First-principles data

compound & space group & system & theory & result & expt. \\
\hline
Zn$_2$SnSe$_4$ & I$\bar{4}$2m & wavelength: 10600 & at 10600 nm, r2SCAN carried to HSE06's gap by Miller's rule & largest phase-matched effective d at 10600 nm 37.09 pm/V; phase-matched d²/n³ at 10600 nm 87.43 pm²/V²; powder's d at 10600 nm 32.68 pm/V; largest d for like polarisations at 10600 nm 44.65 pm/V & - \\
KCu$_4$Se$_3$ & P4/mmm & - & r²SCAN & product of λ and the phonons' mean square energy in r2SCAN, with any correction for spin-orbit coupling 35 meV²; logarithmic mean energy of the phonons that couple 6.91 meV & - \\
1T-TiTe$_2$ & - & - & r²SCAN & volume 28.8 Å³ per atom & volume 26.76 Å³/atom (diffraction) \\
Ti$_5$Si$_2$C$_3$ & R$\bar{3}$m & (01$\bar{1}$2) surface & r²SCAN & work function 4.06 eV & - \\
tetragonal PbTiO$_3$ & - & - & PBEsol & density 7.92 g/cm³; energy above competing phases -32 meV/atom & density 7.72 g/cm³ (ceramic) \\
Sc$_3$RhO & Cmcm & - & r²SCAN & bulk modulus 125 GPa & - \\
Sr2MgWO6 & I4/m & - & r2SCAN with the gap of HSE06, with independent particles & film's extinction coefficient k at 365 nm 0.00; film's refractive index n at 365 nm 2.22 & - \\
Ti$_4$AlN$_2$ & Cmcm & - & r²SCAN & volume 12.5 Å³ per atom & - \\
CaTa2N4 & Ama2 & - & r²SCAN & lattice thermal conductivity in its best direction at 300 K by the Boltzmann equation in r2SCAN 16.67 W/(m K) & - \\
Zn$_2$VO$_4$ & P4$_1$22 & - & r2SCAN with the gap of HSE06, with independent particles & film's extinction coefficient k at 248 nm 0.53; film's refractive index n at 248 nm 2.57 & - \\
zircon-type ScAsO$_4$ & I4$_1$/amd & - & ensemble Monte Carlo (on r2SCAN's valleys corrected by HSE06) & mean velocity of electrons over their first 50 nm at 300 kV/cm 1.03 10⁷ cm/s; drift velocity of electrons at 300 kV/cm 1.05 10⁷ cm/s & - \\
CaMg$_3$Si$_4$O$_{12}$ & C2 & - & r²SCAN & density 3.20 g/cm³; energy above competing phases 16 meV/atom; cohesive energy 6.11 eV/atom & - \\
Pb2Ti3O8 & C2/m & - & r²SCAN & electronic permittivity by r2SCAN 5.59 & - \\
Zr$_3$GeO$_8$ & I$\bar{4}$2m & - & an optimally tuned hybrid with spin-orbit coupling & calculated band gap 6.26 eV & - \\
NaGeSbTe$_3$ & P3m1 & - & Boltzmann equation in r2SCAN+rVV10 & share of the lattice thermal conductivity that is tunnelling between modes at 300 K by the Boltzmann equation in r2SCAN 25.12 %; ratio of the best direction's lattice thermal conductivity to the worst's at 300 K by the Boltzmann equation in r2SCAN 1.90; lattice thermal conductivity in its worst direction at 300 K by the Boltzmann equation in r2SCAN 0.58 W/(m K); mean width of the phonons, as a share of their frequency, at 300 K by the Boltzmann equation in r2SCAN 5.32 %; mean lattice thermal conductivity in r2SCAN with dispersion forces at 300 K 0.926 W/(m K) & - \\
YBiTe & P4/nmm & (001) surface & r2SCAN+rVV10 & work function 5.39 eV & - \\